First-principles data

- B3 Cl1 Na4 O12 Si3 (P-43n): r2SCAN+rVV10 magnetic moment per atom 0.00 Bohr magnetons per atom
- Y2WO6 (C2/c): r2SCAN+rVV10 magnetic moment per atom 0.00 Bohr magnetons per atom
- Ba2 I2 O2 Zn1 (C2/m): r2SCAN+rVV10 magnetic moment per atom 0.00 Bohr magnetons per atom
- Cu2ZnGeSe4 (I-4): HSE06 magnetic moment per atom 0.00 Bohr magnetons per atom
- Mg3 Pd1 (P63/mmc): r²SCAN magnetic moment per atom 0.00 Bohr magnetons per atom
- Ag1 O2 (Cccm): r²SCAN magnetic moment per atom 0.00 Bohr magnetons per atom
- Be1 F4 Sr1 (I41/a): r²SCAN magnetic moment per atom 0.00 Bohr magnetons per atom
- Br10 Pt1 Sc6 (P-1): r2SCAN+rVV10 magnetic moment per atom 0.00 Bohr magnetons per atom
- Cs1 H2 Na1 (P4/nmm): r2SCAN+rVV10 magnetic moment per atom 0.00 Bohr magnetons per atom
- Li2GeS3 (C2/m): r²SCAN magnetic moment per atom 0.00 Bohr magnetons per atom
- Cl1 I1 (P21/c): r2SCAN+rVV10 magnetic moment per atom 0.00 Bohr magnetons per atom
- BaNdO(BO3) (R32): r²SCAN (remark: 4f moments left out) magnetic moment per atom 0.00 Bohr magnetons per atom
- H6 La1 Na1 Os1 (P3m1): r2SCAN+rVV10 magnetic moment per atom 0.00 Bohr magnetons per atom
- epsilon-Fe2O3: r2SCAN+U magnetic moment per atom 0.00 Bohr magnetons per atom; vs observed: Fe2O3 (Pna21): saturation moment per atom = 0.09378 μB (nanostructure, 5 K, SQUID magnetometry)
- Mg2MnRh5B2 (P4/mbm): r²SCAN magnetic moment per atom 0.00 Bohr magnetons per atom
- Ba1 Li1 Sb1 (P-6m2): r2SCAN+rVV10 magnetic moment per atom 0.00 Bohr magnetons per atom
- BiNbO4 (Cc): r2SCAN+D3 magnetic moment per atom 0.00 Bohr magnetons per atom
- I1 Y1 (R-3m): r2SCAN+rVV10 (remark: the magnetic order is undecided) magnetic moment per atom 0.42 Bohr magnetons per atom
- Al1 H1 Se1 (P3m1): LDA magnetic moment per atom 0.00 Bohr magnetons per atom
- Ba1 N1 Pd1 (P42/mmc): r²SCAN magnetic moment per atom 0.00 Bohr magnetons per atom
- Au4 Hg3 (R-3m): r²SCAN magnetic moment per atom 0.00 Bohr magnetons per atom
- As1 In3 Mg1 Te4 (Cm): PBE magnetic moment per atom 0.00 Bohr magnetons per atom
- Ga2 Mg1 (Pnma): r²SCAN magnetic moment per atom 0.00 Bohr magnetons per atom
- Cs1 F4 Lu1 (Cmcm): r2SCAN+rVV10 magnetic moment per atom 0.00 Bohr magnetons per atom